{"formula": "Mg2CdZnSe4", "sg": "I-4", "xc": "hybrid DFT (HSE06)", "calculated smallest direct band-gap energy E_g,dir [eV]": 2.74}
{"formula": "BaAgSeF", "sg": "P4/nmm", "xc": "HSE06+D3", "calculated smallest direct band-gap energy E_g,dir [eV]": 2.42, "D_calc [g cm⁻³]": 6.68, "energy above the lowest-energy combination of other phases [meV atom⁻¹]": -60}
{"formula": "K3NdSb2O6", "sg": "P-3", "xc": "hybrid DFT (HSE06)", "remark": "4f levels left out", "calculated smallest direct band-gap energy E_g,dir [eV]": 4.37}
{"formula": "potassium plumbite", "sg": "P-1", "xc": "hybrid DFT (HSE06)", "calculated smallest direct band-gap energy E_g,dir [eV]": 2.73}
{"formula": "AgAlTeS", "sg": "Cc", "xc": "hybrid DFT (HSE06)", "calculated smallest direct band-gap energy E_g,dir [eV]": 2.43}
{"formula": "disodium selenate", "sg": "Fddd", "xc": "hybrid DFT (HSE06)", "calculated smallest direct band-gap energy E_g,dir [eV]": 5.75, "calculated band gap including spin-orbit coupling [eV]": 5.70, "D_calc [g cm⁻³]": 3.18, "energy above the lowest-energy combination of other phases [meV atom⁻¹]": -140, "expt.": "density 3.213 g/cm³ (orthorhombic, 290.55 K)"}
{"formula": "ordered Mg0.75Hg0.25Te", "sg": "I-42m", "xc": "hybrid DFT (HSE06)", "calculated smallest direct band-gap energy E_g,dir [eV]": 2.30}
{"formula": "Mg2Cd3Se5", "sg": "I-4m2", "xc": "hybrid DFT (HSE06)", "calculated smallest direct band-gap energy E_g,dir [eV]": 2.19, "calculated band gap including spin-orbit coupling [eV]": 2.06, "D_calc [g cm⁻³]": 4.64, "energy above the lowest-energy combination of other phases [meV atom⁻¹]": 4}
{"formula": "Lu2UO6", "sg": "Immm", "xc": "hybrid DFT (HSE06)", "calculated smallest direct band-gap energy E_g,dir [eV]": 2.92}
{"formula": "Pb3(BO3)2", "sg": "C2/m", "xc": "hybrid DFT (HSE06)", "calculated smallest direct band-gap energy E_g,dir [eV]": 4.04, "calculated band gap including spin-orbit coupling [eV]": 3.69}
{"formula": "tetradymite (Bi2Te2S)", "sg": "R-3m", "xc": "hybrid DFT (HSE06)", "calculated smallest direct band-gap energy E_g,dir [eV]": 0.80, "expt.": "band gap 0.22 eV (polycrystal, from the Seebeck coefficient against temperature)"}
{"formula": "Al6Ge5", "sg": "R-3c", "xc": "hybrid DFT (HSE06)", "calculated smallest direct band-gap energy E_g,dir [eV]": 1.12}